Within SevenNet-l3i5 (machine-learned potential), Zr$_{5}$Al$_{2}$C$_{3}$ (R-3m, no. 166) (-3% biaxial strain in the (0001) plane) is found to have a volume of 16.1 Å³ per atom. When unstrained BAs (zinc blende, F-43m) is measured, the highest zone-centre phonon is 698 cm⁻¹ (single crystal, 294 K, Raman spectroscopy). Within DFT-LDA, BAs (P6$_{3}$/mmc, no. 194) (+0.5% biaxial strain in the (0001) plane) (remark: without LO-TO splitting) is found to have a top optical phonon of 831 cm⁻¹. Within DFT (PBEsol), TiSiO$_{4}$ (C2, no. 5) (-1% biaxial strain in the (001) plane) (remark: doubtful) is found to have a mean electron mass of 4.92 electron masses. Within PET-OMat-S (machine-learned potential), AuBiSe$_{2}$ (P3m1, no. 156) (at 4 GPa) is found to have a volume of 27.1 Å³ per atom. AuAlSe$_{2}$ (P6$_{3}$/mmc, no. 194) was studied in HSE06@PBE, where its calculated smallest direct gap equals 2.058 eV. Within DFT (PBE), RuCoIrSi$_{6}$ (P3m1, no. 156) is found to have a volume of 14.5 Å³ per atom. Within MACE-MPA-0 (machine-learned potential), CdMnGeO$_{4}$ (Imma, no. 74) (+2.4% biaxial strain in the (001) plane, other dimensions held) is found to have an energy relative to the unstrained cell of 11.53 meV/atom and a mean in-plane stress, positive in tension of 5.791 GPa. Within DFT (PBEsol), NaFeSn2O6 (C2/c) (spins ferromagnetic) is found to have an energy of formation of -1.52 eV per atom. Cs2BaPbCl6 (P4/mmm) (at 4 GPa) was studied in DFT (PBE), where its volume equals 35.3 Å³ per atom. A sheet of VMoS4 was studied in DFT (PBEsol), where its work function equals 5.94 eV. Within Stillinger-Weber (force field), HgZnS$_{2}$ (P3m1, no. 156) is found to have a lowest optical phonon at the zone centre (negative if imaginary) of 74.47 cm⁻¹. Experimentally, Mg2Ge (Fm-3m) has a band gap of 0.57 eV (optical indirect gap). antifluorite Mg$_{2}$Ge (Fm-3m, no. 225) was studied in DFT (PBEsol) (remark: doubtful: the gap is so narrow that the bands may be crossed or inverted), where its calculated band gap equals 0.08 eV. Cd5Se3Te2 (Imm2) (+3.38% shear strain between [100] and [001]) was studied in DFT (PBE), where its energy relative to the unstrained cell equals 2.333 meV/atom and its shear stress equals 0.685 GPa. CsLiMn$_{3}$O$_{6}$ (C2, no. 5) was studied in PBEsol+U, where its net moment equals 0.27 μB per atom. W$_{2}$Ti (I4/mmm, no. 139) was studied in DFT (PBEsol), where its density of states within about 0.2 eV of the Fermi level equals 0.940 states/eV per atom, its mean Fermi velocity equals 4.453 10⁵ m/s, its Drude plasma energy (mean over directions) equals 6.412 eV, its Drude plasma energy (in the basal plane) equals 7.129 eV, its Drude plasma energy (along c) equals 4.661 eV and its resistivity times mean free path, ρλ (mean over directions) equals 6.613 10⁻¹⁶ Ω m². AuCoIn (P6$_{3}$/mmc, no. 194) was studied in DFT-LDA, where its density of states within about 0.2 eV of the Fermi level equals 0.896 states/eV per atom, its spin polarisation near the Fermi level equals -26.74 % and its largest spin moment on one atom equals 0.370 μB. Within DFT (PBEsol), Co$_{3}$Fe$_{2}$Ni (Pmm2, no. 25) is found to have a density of states within about 0.2 eV of the Fermi level of 1.054 states/eV per atom, a spin polarisation near the Fermi level of -58.89 % and a largest spin moment on one atom of 2.531 μB. Within PBE+D3, MgLu$_{2}$S$_{4}$ (I-42d, no. 122) (remark: doubtful: it includes the strain energy of another functional's geometry) is found to have an energy of formation of -1.95 eV per atom. Sn$_{3}$SiO$_{8}$ (R-3, no. 148) was studied in DFT (PBEsol), where its calculated band gap equals 1.28 eV. Within DFT-LDA, Pb5SSe4 (R3m) is found to have a volume of 33.7 Å³ per atom. ZrGeSi$_{4}$N$_{8}$ (F-43m, no. 216) was studied in DFT (PBEsol), where its lattice constant a equals 8.085 Å, its density equals 4.880 g/cm³ and its mean distance to the nearest neighbour equals 1.899 Å. Ta$_{2}$ZrN$_{3}$ (P-62m, no. 189) (on the lattice of Ta2NbN3) was studied in PET-OMAD-S (machine-learned potential) (remark: without LO-TO splitting), where its top optical phonon equals 759 cm⁻¹. Within PW91, a two-dimensional structure of GeSSe (on the lattice of SnSSe) is found to have a calculated band gap of 0.49 eV. Mo$_{3}$Ti (Pm-3n, no. 223) was studied in WC, where its calculated band gap equals 0.00 eV. CuScNF (P3m1, no. 156) was studied in BLYP (remark: without LO-TO splitting), where its top optical phonon equals 577 cm⁻¹. CuInSTe (I2$_{1}$2$_{1}$2$_{1}$, no. 24) (+3.6% shear strain between [100] and [010]) was studied in PET-OMat-S (machine-learned potential), where its energy relative to the unstrained cell equals 3.427 meV/atom and its shear stress equals 1.184 GPa. When GaN (P63mc) is measured, the band gap is 3.4 eV (bulk). wurtzite GaN (P6$_{3}$mc, no. 186) was studied in SCAN, where its calculated smallest direct gap equals 2.229 eV. Sr$_{2}$LaTaN$_{4}$ (C2/m, no. 12) was studied in MACE-MPA-0 (machine-learned potential), where its bulk modulus equals 116 GPa. Within rev-vdW-DF2, Sn2AsF (Pmn21) is found to have a calculated smallest direct gap of 0.793 eV. Within HSE06@PBE, Si2GeN4 (P21/m) (-2% uniaxial strain along [100]) is found to have a calculated band gap of 5.32 eV. When unstrained SrTiO3 (perovskite, Pm-3m) is measured, the band gap is 3.1 eV (indirect). Within GW (G0W0@PBE), SrTiO$_{3}$ (Amm2, no. 38) (on the lattice of BaTiO3) is found to have a calculated band gap of 4.28 eV. Within SevenNet-l3i5+D3(BJ) (machine-learned potential), Ba$_{2}$ZrSnO$_{6}$ (P4/mmm, no. 123) (+0.5% uniaxial strain along [100]) is found to have a volume of 14.8 Å³ per atom.